Calculated properties

UIrSi3 (I4mm) by PBEsol => a 4.122 angstrom, c lattice constant 9.694 angstrom [experimental value: a = 4.172, c = 9.96 Å (tetragonal BaNiSn3-type, powder X-ray diffraction)]
(100)-oriented AgAuZr2 surface (I4/mmm), 6.3 Å slab by r2SCAN (remark: doubtful) => D(E) averaged from about 0.2 eV below to about 0.2 eV above EF 1.147 states/eV per atom
Mo2N4TiV (P-6m2) by PBEsol+DMFT => largest long-lived d-shell local moment in the paramagnetic state 0.121 Bohr magnetons, largest equal-time local magnetic moment of any d shell 1.681 Bohr magnetons
AuSc, (110) film, ~14 Å thick, outermost Sc replaced by Ti by PBEsol+DMFT => largest long-lived d-shell local moment in the paramagnetic state 1.527 Bohr magnetons, largest equal-time local magnetic moment of any d shell 2.100 Bohr magnetons, mass enhancement factor 2.246
Gd2B3C2 (Cmmm), (100) surface, 8.5 Å film by PBEsol => workfunction 3.72 eV
CuGaTa4 (P4/mcc), neutral point defect Cu_Ga, 24 atoms/cell by HSE06 => D(E) averaged from about 0.4 eV below to about 0.4 eV above EF 0.561 states/eV per atom
Fe5GeRuSi2Ti3 (Cm) by r2SCAN => average volume per atom 11.8 Å³/atom
(10-10)-oriented Cu2IrMg3 surface (P-3m1), 3.8 Å slab by r²SCAN+SOC => E_surf 1.24 J m⁻²
La3Sn4Bi (I4/mcm), Pb substituting for Sn, 1 in 16 by optPBE-vdW => D(E) averaged from about 0.4 eV below to about 0.4 eV above EF 0.599 states/eV per atom
In2Ni4Sr (I4/mcm) by PBEsol => lowest zone-center optical phonon frequency (negative if imaginary) 64.18 1/cm
PdNi2InSb (P3m1), neutral In vacancy, 30-atom cell, from the pure elements by AM05 (remark: doubtful: it includes the strain energy of another functional's geometry) => formation energy 3.25 eV
LiRhS2 (P-3m1) by PBEsol => elastic stiffness coefficient c44 32.38 GPa, Poisson's ratio from the Hill-averaged bulk and shear moduli 0.269, longitudinal wave velocity of the polycrystalline aggregate 5.252 km s⁻¹, transverse elastic wave velocity in the polycrystal 2.951 km s⁻¹, Debye temperature ΘD from the average sound velocity 393.8 K
NiAu5Cu6 (Cmmm), neutral Au vacancy (site 2 of 3), 36-atom cell by PBEsol => D(E) averaged from about 0.4 eV below to about 0.4 eV above EF 0.379 states/eV per atom
NbSe (P-6m2) by r2SCAN => average volume per atom 17.8 Å³/atom
(110)-oriented Mg3Y2 surface (P4/mmm), 5.3 Å slab by HSEsol => workfunction 3.53 eV
CaMgIn (P-62m), (10-10) surface, 13.8 Å film by PBEsol (remark: doubtful) => D(E) averaged from about 0.2 eV below to about 0.2 eV above EF 0.611 states/eV per atom